trigonal Bi<sub>4</sub>Pt<sub>3</sub>Te<sub>2</sub> in P31m by DFT-r2SCAN (remark: on (0001)) => r2SCAN potential of zero charge E<sub>pzc</sub> -0.50 V, EDL capacitance computed with the r2SCAN functional 17.7 μF/cm²
monoclinic Fe<sub>2</sub>Cs<sub>4</sub>O<sub>5</sub> in C2/c by DFT-HSE06 => theoretical VBM–CBM gap 3.9 eV
orthorhombic In<sub>5</sub>ZnZr<sub>6</sub> in Cmmm, (132) slab by DFT-r2SCAN => E<sub>surf</sub> 1.4 J m-2
trigonal Al<sub>15</sub>MoC<sub>8</sub> in P3m1 by DFT-r2SCAN => maximum local magnetic moment 0.92 μ_B, magnetic polarization J 0.00 T, abs(P(E<sub>F</sub>)) 0.00 %, energy of the lowest non-ferromagnetic order relative to the ferromagnetic state -37 meV per magnetic atom
rhombohedral RbSbF<sub>6</sub> in R-3, (11-20) slab by band alignment in G0W0 (on r²SCAN's bands) => IP (G0W0) 13.13 eV, EA (G0W0, most stable surface) 2.66 eV
tetragonal Ga<sub>2</sub>MgSiN<sub>4</sub> in I-42m by DFT-r2SCAN => electron density-of-states effective mass 0.27 m_e, hole DOS mass 1.90 m_e, smallest vertical gap to the next band up among states near the conduction band edge 0.70 eV, m*<sub>e</sub> along the lightest axis 0.26 m_e, heaviest principal electron mass 0.30 m_e, magnitude of the exchange splitting of the conduction band edge 0.00 eV
orthorhombic CrOBr in Pmmn by r²SCAN+U+rVV10 => cell volume per atom 17 A^3/atom; vs lab value: volume 17.40 Å³/atom (diffraction)
clinopyroxene ZnSiO<sub>3</sub> by r²SCAN+rVV10 => cell volume per atom 11 A^3/atom; vs lab value: volume 11.05 Å³/atom (diffraction)
trigonal Ta<sub>2</sub>BaO<sub>6</sub> in P-31m by r²SCAN0 => formation enthalpy -3.3 eV/atom
Sr2CuN2 in I4/mmm by DFT-r2SCAN (remark: the magnetic order is undecided) => total magnetic moment per atom 0.0 μ_B/atom
NaRhSe2 in P-3m1, (0001) surface by r²SCAN+rVV10 (remark: may be polar) => E<sub>surf</sub> 1.1 J m-2
Mg2VN3 in Cmc21, neutral N vacancy by DFT-r2SCAN => total magnetic moment difference (cell with one vacancy minus perfect cell) 1 μ_B
rhombohedral TiZr<sub>3</sub>N<sub>4</sub> in R-3m, fluorine in an interstitial position by DFT-r2SCAN => F–host binding energy for a single guest atom 0.07 eV, V(host + one F atom) − V(host) 11.4 Å3, net spin moment change of the simulation cell after inserting one fluorine atom 0.00 μ_B
Li2Ta4O11 in R-3c by r²SCAN+rVV10 => calculated density 7.48 g/cm^3, ΔE vs. competing phases 38 meV per atom, cohesive energy E<sub>c</sub> 7.01 eV/atom
cubic Ti<sub>2</sub>Er<sub>2</sub>O<sub>7</sub> in Fd-3m by r²SCANh (remark: 4f levels left out) => theoretical VBM–CBM gap 4.2 eV
orthorhombic CrScGe<sub>2</sub> in Pbam by DFT-r2SCAN => shear modulus 76 GPa, Young's modulus of elasticity 181 GPa
orthorhombic Mn<sub>2</sub>TiB<sub>4</sub> in Immm by DFT-r2SCAN => cell volume per atom 8 A^3/atom
Mg4NiO4(OH)2 in P-3m1 by r²SCAN+U+rVV10 => theoretical VBM–CBM gap 4.0 eV
Ag8Bi7MoF32 in C2/m by r²SCAN0 => cell volume per atom 15 A^3/atom
orthorhombic AgPd<sub>2</sub>Ca<sub>2</sub> in Immm, hydrogen in an interstitial position by DFT-r2SCAN => H–host binding energy for a single guest atom 0.22 eV, V(host + one H atom) − V(host) 6.2 Å3, net spin moment change of the simulation cell after inserting one hydrogen atom 0.00 μ_B
AgZn2AlSe4 in I-4 by DFT-r2SCAN => total magnetic moment per atom 0.0 μ_B/atom
Lu2Cu2O5 in Pna21, (110) surface by DFT-r2SCAN => E<sub>surf</sub> 1.2 J m-2
rhombohedral AlBiO<sub>3</sub> in R3c, temperature: 300 by DFT-r2SCAN => lattice thermal conductivity along the most conductive direction at 300 K (BTE, r2SCAN) 5.12 W m-1 K-1, isotope-pure κ<sub>ph</sub> at T = 300 K, averaged over directions (BTE, r2SCAN) 4.82 W m-1 K-1, four-phonon contribution to the total scattering rate of heat-carrying phonons at 300 K (BTE, r2SCAN) 13.7 %, Λ<sub>50</sub> at 300 K (phonon BTE, r2SCAN) 40.1 nm, aa component of the lattice thermal conductivity tensor at 300 K (BTE with r2SCAN force constants) 4.67 W m-1 K-1, b-axis lattice thermal conductivity at 300 K from the Boltzmann transport equation with r2SCAN 4.67 W m-1 K-1
monoclinic Bi<sub>2</sub>SnCs<sub>2</sub> in C2/m by r²SCAN+rVV10 => theoretical minimum vertical gap between the valence and conduction bands 0.31 eV
triclinic VInO<sub>4</sub> in P-1 by DFT-r2SCAN => total magnetic moment per atom 0.0 μ_B/atom
orthorhombic LiTiO<sub>5</sub>As in Pnma by r²SCAN+rVV10 => formation enthalpy -2.4 eV/atom
Ti2NbPd in Fm-3m by DFT-r2SCAN (remark: the magnetic order is undecided) => maximum local magnetic moment 0.11 μ_B, magnetic polarization J 0.03 T, abs(P(E<sub>F</sub>)) 15 %, energy of the lowest non-ferromagnetic order relative to the ferromagnetic state 1 meV per magnetic atom
monoclinic TiY<sub>15</sub>Ge<sub>16</sub>O<sub>56</sub> in Cm by DFT-r2SCAN => calculated density 5.89 g/cm^3, ΔE vs. competing phases 12 meV per atom, cohesive energy E<sub>c</sub> 6.09 eV/atom
hexagonal AuBaAs in P6<sub>3</sub>/mmc, (11-24) slab by DFT-r2SCAN => E<sub>surf</sub> 0.6 J m-2
Ge2 Pd1 Tb2 in C2/m, no. 12 by DFT-r2SCAN (remark: 4f moments left out) => maximum local magnetic moment 0.14 μ_B, magnetic polarization J 0.06 T, abs(P(E<sub>F</sub>)) 45 %
rhombohedral AgY<sub>2</sub>S in R-3m, (10-11) slab by DFT-r2SCAN => E<sub>surf</sub> 1.0 J m-2
tetragonal BeCu<sub>2</sub>SiTe<sub>4</sub> in I-42m, (101) slab by r²SCAN+rVV10 => E<sub>surf</sub> 0.5 J m-2